Simulation summary

RbHBrI (space group Pm) was studied in PBEsol, where its ε(0) equals 6.3.
Ba2SeF2 (space group I4/mmm) was studied in PBEsol, where its ε(0) equals 12.9.
KAsF4 (space group No. 5) (under biaxial strain of +1.5% in the (001) plane) was studied in r²SCAN+D3(BJ)-ATM, where its ε(0) equals 6.0.
Mg2SiO4 (space group Imma) was studied in r²SCAN, where its ε(0) equals 9.7. Measurements on Mg2SiO4 (forsterite, Pnma) find a static permittivity of 6.4 (293 K).
Within r²SCAN, lithium oxide (space group No. 225) (under biaxial strain of +2.4% in the (110) plane) is found to have an ε(0) of 7.6. As measured, unstrained Li2O (Fm-3m) has a static permittivity of 8.1 (single crystal, 298 K).
Within r²SCAN, CsHO (space group Cmc21) (on the lattice of FrHO) (remark: doubtful: two programs disagree under PBEsol) is found to have an ε(0) of 14.9.
Within r²SCAN, ordered Mg0.4Zn0.6Se0.8Te0.2 (space group No. 44) (6 GPa) is found to have an ε(0) of 7.8.
Within PBEsol, Ba2LaTaO6 (space group No. 148) is found to have an ε(0) of 51.3. Experiment gives Ba(La0.5Ta0.5)O3 (alloy) a static permittivity of 37 (ceramic, microwave frequency).
ordered Sr0.5Ca0.5SnO3 (space group No. 26) was studied in r²SCAN, where its ε(0) equals 16.0.
SrV2O6 (space group C2/m) (+1.6% biaxial strain in the (010) plane) was studied in PBEsol, where its ε(0) equals 21.4.
Within r²SCAN, CsAgMgTe2 (space group I-4m2) is found to have an ε(0) of 9.6.
wurtzite magnesium telluride was studied in PBEsol, where its ε(0) equals 8.0. Experimentally, it has a static permittivity of 6.1 (β, wurtzite).
lanthanum(III) telluride (space group No. 167) was studied in PBEsol, where its ε(0) equals 18.1.
Within r²SCAN, ordered Mg0.5Zn0.5S0.5Se0.5 (space group No. 160) is found to have an ε(0) of 7.9.
La4S2TeSeH4 (space group No. 12) ((010)-plane biaxial strain: +1.5%, cell clamped out of plane) was studied in r²SCAN, where its ε(0) equals 16.2.
ordered Ga0.2Al0.8As0.8Sb0.2 (space group No. 119) was studied in PBEsol (remark: doubtful), where its ε(0) equals 13.0.
Within r²SCAN, ordered NaCaAs0.25P0.75 (space group No. 215) is found to have an ε(0) of 9.4.
Within PBEsol, CsScTe2 (space group No. 194) (remark: doubtful) is found to have an ε(0) of 16.2.
LiVF6 (space group No. 225) was studied in r²SCAN+D3(BJ)-ATM, where its ε(0) equals 6.7.
Cu3PSe4 (space group I-42m) was studied in LDA+U (remark: doubtful), where its ε(0) equals 12.5.
LaOH (space group No. 166) (in the AcOH lattice) was studied in PBEsol, where its ε(0) equals 20.4.
Within PBEsol, In2Se5 (space group No. 87) is found to have an ε(0) of 22.1.
Within PBEsol, SrCaMgPAs (space group No. 36) (remark: doubtful) is found to have an ε(0) of 16.0.
Within PBEsol, pyrite-type SiN2 (under biaxial strain of -2.4% in the (001) plane) is found to have an ε(0) of 10.6.
Within r²SCAN+D4, ordered Sr0.25Ca0.75O (space group No. 215) is found to have an ε(0) of 6.8.
Within PBEsol, ordered Sc0.5In0.25Al0.25N (space group No. 6) (-1% strain applied along the [010] axis) is found to have an ε(0) of 12.8.
Within PBEsol, 4H-zinc sulfide (-2% strain applied along the [11-20] axis) is found to have an ε(0) of 8.8. As measured, unstrained ZnS (F-43m) has a static permittivity of 8.32 (experimental value quoted from earlier work).
Within PBEsol, ScRhZn4 (space group No. 216) (remark: doubtful) is found to have an ε(0) of 57.2.
Within r²SCAN, ordered CdBeS1.5Se0.5 (space group No. 38) (2.5 GPa) is found to have an ε(0) of 8.9.
ScSb2Se3SBr (space group No. 8) was studied in PBEsol (remark: doubtful), where its ε(0) equals 43.9.
Zn4S2SeTe (space group I-42m) was studied in PBEsol (remark: doubtful), where its ε(0) equals 10.3.
Cs2CdSeS (space group Ima2) was studied in PBEsol, where its ε(0) equals 9.9.